{"compound": "Ag₂ZnIn", "space_group": "Cmmm, No. 65", "method": "PBEsol", "atomic volume [A^3/atom]": 17.4}
{"compound": "SrInAlGe₂", "space_group": "P3m1, No. 156", "method": "PBEsol", "lowest optical-branch frequency at the BZ center (negative for an imaginary mode) [1/cm]": 61.21}
{"compound": "AuCu₂PSe₄", "space_group": "I-42m, No. 121", "system": "in the unit cell of AgCu₂PSe₄", "method": "r²SCAN", "nearest-neighbor distance averaged over all atoms [Å]": 2.356, "average Au-site bond length (4 nearest neighbors) [Å]": 2.626}
{"compound": "CaFI", "space_group": "P4/nmm", "method": "WC", "calculated Eg [eV]": 4.10}
{"compound": "TiRhAg₂", "space_group": "I4/mmm, No. 139", "method": "r²SCAN", "atomic volume [A^3/atom]": 15.6}
{"compound": "Cd5OTe4", "space_group": "I-4m2", "method": "r²SCAN", "electron band mass [m0]": 0.08}
{"compound": "CdSnPAs", "space_group": "I2₁2₁2₁, No. 24", "system": "+2% (100) biaxial strain", "method": "N12", "remark": "without LO-TO splitting", "highest Γ-point phonon frequency [1/cm]": 318}
{"compound": "LaIrIn₂", "space_group": "Cmcm, No. 63", "method": "OFR2", "atomic volume [A^3/atom]": 22.8}
{"compound": "CsRbK2Au2Sb2", "space_group": "Pm", "system": "-1.5% biaxial strain in the (001) plane", "method": "r²SCAN", "remark": "doubtful", "ε∞ (isotropic average)": 6.591, "directionally averaged long-wavelength refractive index": 2.567}
{"compound": "Sc₃Mn₂Pd", "space_group": "P4/mmm, No. 123", "method": "PBEsol", "formation enthalpy [eV/atom]": -0.22}
{"compound": "KOsF₆", "space_group": "R-3, No. 148", "method": "r2SCANh", "atomic volume [A^3/atom]": 14.6, "experimental value": "volume = 15.14 Å³/atom (diffraction)"}
{"compound": "Al3TiRh4", "space_group": "P4/mmm", "method": "PBEsol", "density of states within about 0.2 eV of the Fermi energy [states/eV per atom]": 0.534, "shear modulus (VRH average) [GPa]": 70.87, "E_Hill [GPa]": 191.4, "single-crystal elastic constant C11 [GPa]": 340.1, "single-crystal elastic constant C12 [GPa]": 120.0, "single-crystal elastic constant C13 [GPa]": 181.4}
{"compound": "FeAs₂", "space_group": "I4/mcm, No. 140", "method": "HISS", "calculated Eg [eV]": 0.00, "experimental value": "FeAs2 (marcasite, Pnnm): band gap = 0.2 eV (single crystal, electrical resistivity)"}
{"compound": "VMoO₂", "space_group": "R-3m, No. 166", "method": "PBEsol", "remark": "without LO-TO splitting", "highest Γ-point phonon frequency [1/cm]": 625}
{"compound": "Ag2TiSe3", "space_group": "Imm2", "method": "PBEsol", "vt (polycrystal) [km s⁻¹]": 1.228, "θD^el [K]": 142.3}
{"compound": "TiSn₃S₄Se₄", "space_group": "P3m1, No. 156", "method": "HSE06+D3(BJ)", "formation enthalpy [eV/atom]": -0.70}
{"compound": "VNO₂F₆", "space_group": "Cmmm, No. 65", "system": "2 GPa", "method": "r2SCAN+D3(BJ)", "remark": "doubtful", "atomic volume [A^3/atom]": 11.4}
{"compound": "BaHfP₂O₈", "space_group": "P-3m1, No. 164", "method": "SevenNet-0+D3(BJ) (machine-learned potential)", "single-crystal elastic constant C44 [GPa]": 40.75, "Hill-averaged Poisson ratio": 0.263, "vL (polycrystal) [km s⁻¹]": 5.163, "vt (polycrystal) [km s⁻¹]": 2.928, "θD^el [K]": 392.0}
{"compound": "Ba₂AuAlO₄", "space_group": "P4/mmm, No. 123", "method": "SCAN", "median optical transition energy E_med [eV]": 7.781}
{"compound": "HfZrO₄", "space_group": "Cmmm, No. 65", "method": "PBEsol", "shear modulus (VRH average) [GPa]": 100.4, "E_Hill [GPa]": 261.4, "Hill-averaged Poisson ratio": 0.302, "vL (polycrystal) [km s⁻¹]": 6.927, "vt (polycrystal) [km s⁻¹]": 3.692}
{"compound": "RbCsHg₂As₂", "space_group": "P-3m1, No. 164", "method": "HSE06", "remark": "without LO-TO splitting", "highest Γ-point phonon frequency [1/cm]": 143}
{"compound": "TiNi₂Si₂", "space_group": "I4/mmm, No. 139", "method": "PBEsol", "single-crystal elastic constant C33 [GPa]": 309.2, "single-crystal elastic constant C44 [GPa]": 76.57, "Hill-averaged Poisson ratio": 0.334, "vL (polycrystal) [km s⁻¹]": 6.815, "vt (polycrystal) [km s⁻¹]": 3.405, "θD^el [K]": 488.4}
{"compound": "Ga2Se3", "space_group": "Pnma", "system": "on the lattice of Sb2Se3", "method": "r2SCAN+rVV10", "lowest optical-branch frequency at the BZ center (negative for an imaginary mode) [1/cm]": -48.36}
{"compound": "W₄PdSi₅", "space_group": "P4/mmm, No. 123", "method": "HSE06", "density of states within about 0.2 eV of the Fermi energy [states/eV per atom]": 0.517}